Calculated properties

1. HfTeHI [R3m, rhombohedral], applied [1-100]–[0001] shear of +2.25%: LDA calculated lowest direct bandgap 1.883 eV
2. SnGeSSe [P2₁/m, monoclinic], +2% (001) biaxial strain, out-of-plane dimension fixed: B3LYP calculated lowest direct bandgap 2.334 eV
3. CdSO₄ [C2/c, monoclinic]: HSE calculated lowest direct bandgap 5.360 eV, median photon energy of the optical transitions 12.72 eV
4. ordered Zr₀.₇₅Ti₀.₂₅O₂ [I-42m, tetragonal], under biaxial strain of -0.8% in the (001) plane: mBJ calculated lowest direct bandgap 4.545 eV
5. ordered Sn₀.₂₅Si₀.₇₅ [Pmmn, orthorhombic]: HSEsol calculated lowest direct bandgap 0.894 eV
6. SiSSe [P2₁/c, monoclinic], uniaxial strain ∥ [001]: +2%, transverse dimensions constant: rMS-RPBEl calculated lowest direct bandgap 3.372 eV
7. C₃H₅N₉ [P-1, triclinic]: r²SCAN+D3(BJ) calculated lowest direct bandgap 3.653 eV
8. wurtzite-stannite Cu₂CdSiS₄, +1.5% (010) biaxial strain, out-of-plane dimension fixed: HSE calculated lowest direct bandgap 2.231 eV, strain-induced change in total energy 4.402 meV atom⁻¹, mean in-plane normal stress in the tension-positive convention 2.472 GPa; vs measured: unstrained Cu2CdSiS4 (orthorhombic, Pmn21): band gap = 2.45 eV
9. N [P2₁, monoclinic], at 2 gigapascals: LAK calculated lowest direct bandgap 7.495 eV; vs measured: N2 (Pa-3): optical gap = 8.5 eV (film, 6 K, VUV absorption)
10. SrPb2SnTe3S [Pm], -2% uniaxial strain along [100]: HSE calculated lowest direct bandgap 1.268 eV, directional harmonic mean hole mass ⟨1/mh*⟩⁻¹ 0.147 m_e, strain-induced change in total energy 1.403 meV atom⁻¹, uniaxial normal stress (compression negative) -0.692 GPa
11. CdGeCl₆ [R-3, rhombohedral]: optB86b-vdW calculated lowest direct bandgap 1.729 eV
12. ordered Hg₀.₅Mg₀.₅Se [R3m, rhombohedral]: LAK calculated lowest direct bandgap 0.770 eV
13. Cu2Bi2O2SSe [P4mm]: r²SCAN+D3(BJ) calculated lowest direct bandgap 0.873 eV; vs measured: BiCuOS0.5Se0.5 (alloy, P4/nmm): band gap = 0.89 eV (infrared diffuse reflectance)
14. Zr₂Pt₂GaBi [I-42d, tetragonal], under biaxial strain of -1% in the (110) plane: DD-r²SCANH+SOC calculated lowest direct bandgap 1.143 eV
15. GaAl₄N₂P₃ [I-4m2, tetragonal], uniaxial [001] strain of +0.5%: HSE calculated lowest direct bandgap 0.573 eV, strain-induced change in total energy 0.123 meV atom⁻¹, uniaxial normal stress (compression negative) 0.458 GPa
16. LaSc₃As₄Se₄ [Pm, monoclinic], under biaxial strain of +2.25% in the (010) plane: GW (G0W0 from r²SCAN) calculated lowest direct bandgap 1.076 eV
17. La₂AlInO₆ [R-3, rhombohedral]: QSGW calculated lowest direct bandgap 7.237 eV, median photon energy of the optical transitions 11.44 eV
18. TlAlPo₂ [I4/mcm, tetragonal], under biaxial strain of +4.5% in the (001) plane: HSEsol calculated lowest direct bandgap 0.529 eV, median photon energy of the optical transitions 3.378 eV
19. Ba₂Ag₄Sn₂SeS₅Te₂ [P1, triclinic]: M06-SX calculated lowest direct bandgap 1.486 eV
20. β-InSe [P63/mmc]: PBEsol+D3(BJ) calculated lowest direct bandgap 0.393 eV; vs measured: band gap = 1.34 eV (as the energy of the lowest free exciton, at 17 K, by optical absorption, on a single crystal)
21. ordered GaP₀.₂As₀.₈ [Imm2, orthorhombic], under biaxial strain of -1.5% in the (001) plane: r²SCAN calculated lowest direct bandgap 1.254 eV; vs measured: unstrained GaP0.2As0.8 (alloy, F-43m): band gap = 1.62 eV (300 K)
22. Ca₂CdPBi [Cmc2₁, orthorhombic], uniaxial [100] strain of -1.5%: evGW@r²SCAN calculated lowest direct bandgap 1.098 eV
23. trigonal Se, applied [0001]–[1-100] shear of +0.75%: r²SCAN+D3(BJ) (remark: doubtful: it relaxed to a cell whose proportions differ from the given one's by over 8%) calculated lowest direct bandgap 1.248 eV; vs measured: unstrained Se (P3221): smallest direct gap = 1.95 eV (at an unstated temperature)
24. anti-Ruddlesden–Popper Ca₄As₂O: B3LYP calculated lowest direct bandgap 2.712 eV
25. Rb₂AgTlF₆ [Fm-3m, cubic]: HSE calculated lowest direct bandgap 1.940 eV
26. CS₂ [Cmce, orthorhombic]: rev-vdW-DF2 calculated lowest direct bandgap 2.808 eV
27. AlHf₂NbO₈ [I-4m2, tetragonal], under biaxial strain of -0.8% in the (001) plane: DD-RSH-CAM calculated lowest direct bandgap 5.245 eV, median photon energy of the optical transitions 11.36 eV
28. ordered InAs₀.₈₇₅Sb₀.₁₂₅ [P-4m2, tetragonal]: r²SCAN+D3(BJ)-ATM (remark: doubtful: the gap is so narrow that the bands may be crossed or inverted) calculated lowest direct bandgap 0.048 eV
29. PbAg₂C₂O₆ [P-3, trigonal]: DD-r²SCANH calculated lowest direct bandgap 5.442 eV
30. ordered SrTe₀.₇₅S₀.₂₅ [Pm-3m, cubic]: HSE06@PBE calculated lowest direct bandgap 2.695 eV
31. γ-TeO₂, uniaxial [001] strain of -2%: DSH+SOC calculated lowest direct bandgap 5.330 eV, median photon energy of the optical transitions 8.790 eV; vs measured: unstrained TeO2 (alpha-TeO2 (paratellurite), P41212): smallest direct gap = 3.79 eV (powder, diffuse reflectance spectroscopy)
32. BaP₂O₄H₄ [Ccce, orthorhombic], uniaxial strain ∥ [001]: +1%, transverse dimensions constant: HSE06+D3(BJ) calculated lowest direct bandgap 6.721 eV, directional harmonic mean hole mass ⟨1/mh*⟩⁻¹ 1.622 m_e